## SnBi2Te2F [P-3m1]
DFT (r2SCAN) results
net magnetization: 0.0 μB per atom

## ZrHfBr4Cl2 [C2/m]
r2SCAN+rVV10 results
highest magnetic moment on any atom: 0.05 Bohr magnetons
magnetisation μ0M: 0.00 T
unsigned degree of spin polarisation at EF: 4 %
ferromagnetic stabilization energy relative to the lowest competing magnetic order: 0.0 meV per magnetic atom

## ZnHgI4 [I-4]
r2SCAN, averaged at 300 K results
average hole effective mass: 1.13 m₀

## Mg2ScNbO6 [R3]
r2SCAN, at 0 K, by one route results
spontaneous polarisation: 88.6 μC/cm²

## Li6GeSi2O9 [Cmc21]
DFT (r2SCAN) results
ρ: 2.90 g cm⁻³
decomposition energy ΔEd (compound minus competing phases): 4 meV atom⁻¹
E_coh: 5.21 eV atom⁻¹

## Ru2ScSi2 [Pbcm]
DFT-PBEsol results
net magnetization: 0.0 μB per atom

## Ti3Ba4O10 [Fmm2]
Boltzmann equation in r2SCAN results
r2SCAN direction-averaged lattice thermal conductivity κL at 300 K: 3.5 W m⁻¹ K⁻¹

## Ba7Sr [Cmmm]
DFT (r2SCAN) results
calculated energy band gap: 0.0 eV

## SnZr3 [Pm-3m]
DFT (r2SCAN) results
r2SCAN square-wire resistivity ρ (w = 8 nm, T = 300 K): 76.2 μΩ·cm

## Tl3Hg [R-3m]
r2SCAN+rVV10 results
current spin polarization P (majority minus minority): 0.0 %
√⟨v_F²⟩: 11.95 10⁵ m/s
minimum plasma frequency over all directions: 7.66 eV
resistivity–mean free path product: 9.2 10⁻¹⁶ Ω m²
ρ × λ (best axis): 7.8 10⁻¹⁶ Ω m²
ρλ figure of merit along the least favorable axis: 10.1 10⁻¹⁶ Ω m²

## PbSb2Te4 [R-3m]
DFT (r2SCAN) results
high-frequency dielectric constant ε∞: 31.59

## L10 TiGa [P4/mmm]
r2SCAN+rVV10 results
cell volume per atom: 15 Å³ per atom

## Bi2Ca3 [P-3m1]
DFT-PBEsol results
ρ: 5.29 g cm⁻³

## B4 ZnO
TASK results
calculated difference between the minimum direct gap and the fundamental gap with the TASK functional: 0.00 eV

## SnMgLi2Te4 [Pmn21]
r2SCAN+rVV10 results
ΔEf: -0.8 eV atom⁻¹

## OsZr5 [C2/m]
DFT (r2SCAN) results
ρ: 8.42 g cm⁻³
decomposition energy ΔEd (compound minus competing phases): 35 meV atom⁻¹
E_coh: 6.27 eV atom⁻¹
total DOS at the Fermi energy: 1.17 per eV per atom

## Y3PaC2H4 [P-3m1]
DFT (r2SCAN) results
net magnetization: 0.0 μB per atom

## Rh8ThLuB8 [P-4m2]
DFT-PBEsol results
average linear CTE at 300 K from full quasi-harmonic PBEsol calculations: 7.7 ppm/K
PBEsol thermal expansion mode cancellation ratio −α_neg/α_pos at 300 K: 0.0 %

## NaTaO3 [R3c]
DFT (r2SCAN) results
total (electronic + ionic) dielectric constant: 88
experiment: NaTaO3 (Pnma): static permittivity 113.8 (polycrystal, microwave measurement at 3.52 GHz)

## AuNa [P63/mmc]
DFT (r2SCAN) results
cell volume per atom: 25 Å³ per atom

## ScOI [Pmmn]
r2SCAN+D4, averaged at 300 K results
average hole effective mass: 0.91 m₀

## Cs2GeF6 [Fm-3m]
hybrid DFT (HSE06) results
cell volume per atom: 21 Å³ per atom
experiment: volume 20.18 Å³/atom (diffraction)

## PbGe3S4 [Pm]
vdW-DF-cx results
net magnetization: 0.0 μB per atom

## CuCaAs [P63/mmc]
DFT (r2SCAN) results
net magnetization: 0.0 μB per atom